| Compound | Space group | System | Theory | Atomic volume [Å^3/atom] | lab value |
|---|---|---|---|---|---|
| AlGa<sub>2</sub>In<sub>2</sub>Sb<sub>5</sub> | R3m | - | PBEsol | 31.1 | - |
| ordered Ga<sub>0.5</sub>Al<sub>0.5</sub>P | R3m | +0.75% biaxial strain in the (0001) plane | r2SCAN | 20.6 | - |
| Pd<sub>3</sub>PtW<sub>2</sub> | Pmm2 | - | optB88-vdW | 15.3 | - |
| HgPb<sub>5</sub>Te<sub>6</sub> | C2/m | - | GFN1-xTB (tight binding) | 29.7 | - |
| Cu<sub>2</sub>LaSrP<sub>2</sub> | P-3m1 | - | rSCAN | 20.4 | - |
| Zn<sub>3</sub>PI<sub>3</sub> | Pm | - | PET-OMat-S (machine-learned potential) | 31.2 | - |
| ZnAuIrZr | I-4m2 | - | HSE12s+SOC | 16.3 | - |
| Ga<sub>2</sub>N | I4<sub>1</sub>/amd | - | PBEsol | 12.7 | - |
| InLu<sub>2</sub>F<sub>7</sub> | Cmmm | - | PBEsol | 16.2 | - |
| Ru<sub>2</sub>MoNb<sub>3</sub> | Cmmm | - | r2SCAN | 16.0 | - |
| Hg5SSeTe3 | R3m | +2% uniaxial strain parallel to [0001] | SOGGA | 31.4 | - |
| NbHf<sub>3</sub>C<sub>4</sub> | Pm-3m | - | PET-OMAD-S (machine-learned potential) | 11.9 | - |
| Cd<sub>2</sub>Mg<sub>2</sub>Se<sub>2</sub>TeS | P1 | - | PET-OMat-S+D3(BJ) (machine-learned potential) | 27.7 | - |
| CoNb<sub>2</sub> | I4/mcm | - | r2SCAN | 15.4 | - |
| ZrSi2-type HfGe<sub>2</sub> | - | - | r2SCAN | 17.8 | volume 18.03 Å³/atom (diffraction) |
| GaZn<sub>2</sub>Ti<sub>3</sub> | P4/mmm | +1.5% biaxial strain in the (001) plane | PBEsol | 15.1 | - |
| GaRhSr<sub>2</sub> | R3m | - | r2SCAN | 33.0 | - |
| ordered In<sub>0.5</sub>Al<sub>0.5</sub>N | R-3m | at 6 GPa | PET-OMat-S (machine-learned potential) | 10.4 | - |
| SrCoO6Br | P312 | - | r2SCAN | 12.4 | - |
| Al<sub>2</sub>AgCuC<sub>2</sub>O<sub>2</sub>Cl<sub>8</sub> | P1 | +1.5% uniaxial strain along [010] | rVV10 | 23.7 | - |
| ordered Mg<sub>0.75</sub>Cd<sub>0.25</sub>Te | P-43m | at 4 GPa | PET-OMat-S (machine-learned potential) | 31.8 | - |
| ZnTe | F-43m | at 4 GPa | Stillinger-Weber (force field) | 26.6 | ZnTe (F-43m) at ambient pressure: volume 28.22 Å³/atom (diffraction) |
| ordered Ta<sub>0.5</sub>Nb<sub>2.5</sub>Ru | I4/mmm | - | r2SCAN | 16.9 | - |
| Hf2VAu | P4/mmm | - | r2SCAN | 18.4 | - |
| SrCa2TeSe2 | Cm | - | PET-OMat-S (machine-learned potential) | 30.2 | - |
| Mo<sub>5</sub>Ta | P2/m | - | EAM (force field) | 15.9 | - |
| RbGaH4 | F-43m | -0.5% biaxial strain in the (111) plane | SevenNet-l3i5+D3(BJ) (machine-learned potential) | 16.8 | - |
| AlGa3TiO8 | Cm | at 5 GPa | r2SCAN+D3(BJ) | 10.4 | - |
| CuNbBaAs<sub>2</sub> | I-4m2 | - | PBEsol | 21.9 | - |
| NbHfTiC<sub>3</sub> | Imm2 | - | r2SCAN | 11.3 | - |
| AuCu2SbS4 | I-42m | - | PBEsol | 20.2 | - |
| InNi<sub>4</sub>Sc | Cmmm | - | HSE03 | 14.4 | - |